Within r2SCAN, Ho2O2(SO4) (holmium oxysulfate) [C2/c, monoclinic] is found to have a volume of 11.5 Å³/atom.
fluorite-type LuH2 [Fm-3m] was studied in r2SCAN, where its volume equals 10.4 Å³/atom. When it is measured, the volume is 10.62 Å³/atom (diffraction).
Ge2SeS [R3m, rhombohedral] was studied in r2SCAN+rVV10, where its volume equals 24.9 Å³/atom.
Ba4Ir6O19 [I23, cubic] was studied in r2SCAN, where its volume equals 14.5 Å³/atom.
Li6CuB4O10 [P-1, triclinic] was studied in r2SCAN, where its volume equals 9.5 Å³/atom. Measurements on Li6CuB4O10 (P1) find a volume of 9.40 Å³/atom (153 K, diffraction).
Within r2SCAN, CaPtSbO6 [P-31c] is found to have a volume of 13.1 Å³/atom.
ScRu6P4 [P-6m2, hexagonal] was studied in r2SCAN, where its volume equals 13.6 Å³/atom.
Within r2SCAN, Na2P2S6 [P21/m, monoclinic] is found to have a volume of 24.1 Å³/atom.
Ag3CuS2 [I41/a, tetragonal] was studied in r2SCAN, where its volume equals 19.2 Å³/atom. In experiments on Ag3CuS2 (I41/amd), the volume is 18.41 Å³/atom (diffraction).
GeOSe [P21/c] was studied in r2SCAN+rVV10, where its volume equals 21.7 Å³/atom.
Ca2ZrTiGe2O10 [P-1, triclinic] was studied in r2SCAN, where its volume equals 12.6 Å³/atom.
Nb2O5 (niobium pentoxide) [P21/m, monoclinic] was studied in r2SCAN+rVV10, where its volume equals 12.3 Å³/atom. In the lab, Nb2O5 (C2/c) shows a volume of 11.91 Å³/atom (diffraction).
Within r2SCAN, Sr2GeO4 [Pnma] is found to have a volume of 14.9 Å³/atom.
strontium ye'elimite (Sr4Al6O12(SO4)) [I-43m, cubic] was studied in r2SCAN, where its volume equals 15.8 Å³/atom. Experiment gives it a volume of 15.38 Å³/atom (diffraction).
Within r2SCAN+rVV10, CuBr2 [C2/m] is found to have a volume of 25.1 Å³/atom. Experimentally, it has a volume of 25.58 Å³/atom (293 K, diffraction).
Within r2SCAN+U, VMoO5 (vanadyl molybdate) [Cm, monoclinic] is found to have a volume of 12.1 Å³/atom. When VMoO5 (P4/n) is measured, the volume is 13.30 Å³/atom (diffraction).
Within r2SCAN, CuMgGeO4 [Imma, orthorhombic] is found to have a volume of 10.4 Å³/atom.
Ge3TeSe2 [P3m1, trigonal] was studied in r2SCAN+rVV10, where its volume equals 24.2 Å³/atom.
Within r2SCAN+rVV10, Bi2Se3 [P-3m1] is found to have a volume of 29.6 Å³/atom. In experiments on Bi2Se3 (R-3m), the volume is 28.38 Å³/atom (diffraction).
Within r2SCAN, Zr3GaC2 [P63/mmc, hexagonal] is found to have a volume of 15.7 Å³/atom.
Within r2SCAN+rVV10, SnClF (tin(II) chloride fluoride) [Pnma, orthorhombic] is found to have a volume of 22.1 Å³/atom. Experimentally, it has a volume of 22.59 Å³/atom (diffraction).
Within r2SCAN, Sr3LaRhO6 [R-3c] is found to have a volume of 14.8 Å³/atom.
Within r2SCAN, YCuP2 [P4/nmm, tetragonal] is found to have a volume of 16.9 Å³/atom. Experiment gives YCuP2 (Cmme) a volume of 17.13 Å³/atom (diffraction).
Within r2SCAN, Ag3(SO4)F [P-43m, cubic] is found to have a volume of 13.8 Å³/atom.